Computed values

Compound & Symmetry & Functional & Remark & Result & experiment \\
\hline
hexagonal La2O3 & P-3m1 & LDA & - & theoretical bandgap energy 3.73 eV & band gap = 6.0 eV \\
D022 Al$_{3}$Nb & - & OFR2 & - & volume per atom 15.7 Å3/atom & - \\
perovskite MnNaF$_{3}$ & - & r²SCAN+D4 & in its own antiferromagnetic order & net magnetic moment μ 0.00 μ_B/atom & - \\
corundum-type Nb$_{2}$Mg$_{4}$O$_{9}$ & - & revPBE+D3 & - & theoretical bandgap energy 3.70 eV & - \\
Li$_{2}$GeO$_{3}$ & Cmc2$_{1}$ & r²SCAN0 & - & E$_{f}$ -2.15 eV atom⁻¹ & - \\
zinc-blende GaN & F-43m & LAK & - & E$_{f}$ -0.64 eV atom⁻¹ & GaN (P63mc): formation enthalpy = -37.7 kcal/mol (standard heat of formation extracted from N2 equilibrium pressure curve, equilibrium N2 pressure) \\
CsGdCdSe3 & Cmcm & HSE & - & volume per atom 33.0 Å3/atom & volume = 31.48 Å³/atom (153 K, diffraction) \\
In$_{2}$Zn$_{2}$S$_{5}$ & R3m & revPBE & - & a 3.953 Å; c lattice constant 47.262 Å & a = 3.85, c = 46.27 Å (diffraction) \\
cubic SiAs$_{2}$ & - & GGA-PBE & - & a 6.106 Å & a = 6.023 Å (diffraction) \\
B$_{4}$C & Cm & r²SCAN-L & - & volume per atom 7.2 Å3/atom & - \\
MoI$_{2}$ & Cmce & HSE & it relaxed far from the starting structure & net magnetic moment μ 0.00 μ_B/atom & - \\
MnNb2O6 & Pbcn & LDA & in its own antiferromagnetic order & net magnetic moment μ 0.00 μ_B/atom & - \\
HfSrO$_{3}$ & Pnma & HSE & - & a 5.788 Å; lattice constant b 8.150 Å; c lattice constant 5.753 Å & a = 4.069 Å (perovskite, pseudocubic one-formula cell, on the paper's own axes) \\
Ba3ThSe7 & Imm2 & RPBE & - & a 5.946 Å; lattice constant b 12.771 Å; c lattice constant 9.773 Å & - \\
α-MoNa$_{2}$O$_{4}$ & - & BLYP & - & ion-clamped dielectric constant 2.82 & - \\
NdB$_{6}$ & Pm-3m & r²SCAN+D3 & - & a 4.115 Å & a = 4.126 Å (CaB6 type, single crystal, X-ray diffraction) \\